We ran GGA-PBEsol on Li3ReO4 (I-42m) (at 5 GPa) and found that its average volume per atom is 10.0 Å³/atom.

When MgCdSSe (Pmm2) (-0.8% biaxial strain in the (010) plane) is calculated with GGA-PBEsol, the average volume per atom is 25.1 Å³/atom.

We ran MACE-MPA-0 (machine-learned potential) on Cd4Zn2Se2Te3S (P1, #1) (under biaxial strain of -1% in the (100) plane) and found that its average volume per atom is 29.7 Å³/atom.

When L12 Ag3In (uniaxial strain ε = +0.5% along [111]) is calculated with HSE (remark: doubtful: the k-mesh, or the interpolation on it, may be too coarse), the average volume per atom is 18.7 Å³/atom. Experiment gives unstrained Ag3In (Pm-3m) a volume of 17.79 Å³/atom (diffraction).

We ran LDA on Y2VPO8 (I-4m2, #119) and found that its average volume per atom is 12.1 Å³/atom.

We ran HSE on Zr2TiCu2In3 (Amm2, #38) and found that its average volume per atom is 18.9 Å³/atom.

When Cu2SiSe3 (Imm2) (at 0.5 GPa) is calculated with HSEsol, the average volume per atom is 20.2 Å³/atom.

When La4C4SO3 (Cm, #8) is calculated with MACE-MPA-0+D3(BJ) (machine-learned potential), the average volume per atom is 19.0 Å³/atom.

We ran r²SCAN on stannite-type Cu2HgSnTe4 and found that its average volume per atom is 30.3 Å³/atom.

When Ag3Al5 (P2/m, #10) is calculated with vdW-DF2, the average volume per atom is 18.4 Å³/atom.

When TiGaSi (Cmcm, #63) (uniaxial strain ε = +0.8% along [010]) is calculated with r²SCAN, the average volume per atom is 15.0 Å³/atom.

When Ga2S2BrI (Pmm2) is calculated with HSE06+D3(BJ), the average volume per atom is 23.8 Å³/atom.

When ZrNb2Si2C5 (R3m, #160) is calculated with r2SCAN-L, the average volume per atom is 13.2 Å³/atom.

We ran r2SCAN+rVV10 on PbZn3Se3Te (P3m1, #156) and found that its average volume per atom is 26.7 Å³/atom.

When Fr2PIBr4 (I4mm, #107) is calculated with HSE, the average volume per atom is 43.9 Å³/atom.

We ran BLYP on CuAlO2 (copper aluminum dioxide) (I-42d, #122) and found that its average volume per atom is 11.7 Å³/atom. Experimentally, CuAlO2 (R-3m) has a volume of 10.04 Å³/atom (diffraction).